DFT results

At the RPBE level, face-centered cubic elemental barium shows a density of states N(E) averaged over approximately E_F ± 0.4 eV of 1.263 states/eV per atom, a direction-averaged Drude plasma frequency of 3.314 eV, a ρ × λ (directional average) of 20.46 10⁻¹⁶ Ω m² and an E − E_bcc of 148.6 meV/atom.
At the GGA-PBE level, IrRh3Al4 (Im-3m) shows a density of states N(E) averaged over approximately E_F ± 0.4 eV of 0.294 states/eV per atom and an alloy formation enthalpy from the Pm-3m parent compounds IrAl and RhAl of -1.908 meV/atom.
At the GGA-PBEsol level, AlB2-type zirconium boride shows a density of states N(E) averaged over approximately E_F ± 0.4 eV of 0.093 states/eV per atom, a shear modulus (VRH average) of 240.8 GPa, a VRH Young's modulus of 547.0 GPa, a single-crystal elastic constant C11 of 584.7 GPa, a single-crystal elastic constant C12 of 58.40 GPa and a single-crystal elastic constant C13 of 129.9 GPa. Experiment gives it a shear modulus of 220 GPa (ceramic), a Young's modulus of 500 GPa (298 K, common value for TiB2, ZrB2 and HfB2), a C11 of 568 GPa (hexagonal), a C12 of 56.9 GPa (single crystal, 300 K) and a C13 of 120.5 GPa (single crystal, 300 K).
At the vdW-DF-C09 level, rock salt titanium(IV) carbide shows a density of states N(E) averaged over approximately E_F ± 0.4 eV of 0.160 states/eV per atom.
At the GGA-PBEsol level, intermetallic TaTiAl2 (#123) (superlattice with 2/2 periodicity) shows a density of states N(E) averaged over approximately E_F ± 0.4 eV of 0.648 states/eV per atom.
According to GGA-PBEsol, Ta (Im-3m) has a density of states N(E) averaged over approximately E_F ± 0.4 eV of 1.273 states/eV per atom, a shear modulus (VRH average) of 68.40 GPa, a VRH Young's modulus of 185.0 GPa, a single-crystal elastic constant C11 of 286.4 GPa, a single-crystal elastic constant C12 of 170.9 GPa and a single-crystal elastic constant C44 of 76.58 GPa. In the lab, it shows a shear modulus of 68.9 GPa, a Young's modulus of 186 GPa (wire), a C11 of 261 GPa (bcc, single crystal, 300 K, adiabatic), a C12 of 161 GPa (single crystal, 300 K) and a C44 of 81.8 GPa (single crystal, 298 K, adiabatic).
At the GGA-PBE level, the yttrium titanium nitride Y3TiN4 (#221) (remark: doubtful) shows a density of states N(E) averaged over approximately E_F ± 0.4 eV of 0.216 states/eV per atom.
At the PW91 level, intermetallic Ta3Au (#225) shows a density of states N(E) averaged over approximately E_F ± 0.4 eV of 0.883 states/eV per atom and a mixing energy relative to Ta and Au in the Im-3m structure of 102.2 meV/atom.
According to r²SCAN, STeW (#216) has a density of states N(E) averaged over approximately E_F ± 0.4 eV of 0.615 states/eV per atom.
At the GGA-PBEsol level, Li (Im-3m) (started as bcc) shows a density of states N(E) averaged over approximately E_F ± 0.4 eV of 0.482 states/eV per atom, a direction-averaged Drude plasma frequency of 6.715 eV and a ρ × λ (directional average) of 9.428 10⁻¹⁶ Ω m². Experimentally, it has a plasma energy of 6.4 eV (by fitting optical data).
At the GGA-PBEsol level, purple plague (gold dialuminide) (#225) shows a density of states N(E) averaged over approximately E_F ± 0.4 eV of 0.302 states/eV per atom, a shear modulus (VRH average) of 40.21 GPa, a VRH Young's modulus of 108.0 GPa, a single-crystal elastic constant C11 of 153.6 GPa, a single-crystal elastic constant C12 of 95.68 GPa and a single-crystal elastic constant C44 of 50.09 GPa.
According to LDA, AlB2-type titanium diboride has a density of states N(E) averaged over approximately E_F ± 0.4 eV of 0.127 states/eV per atom.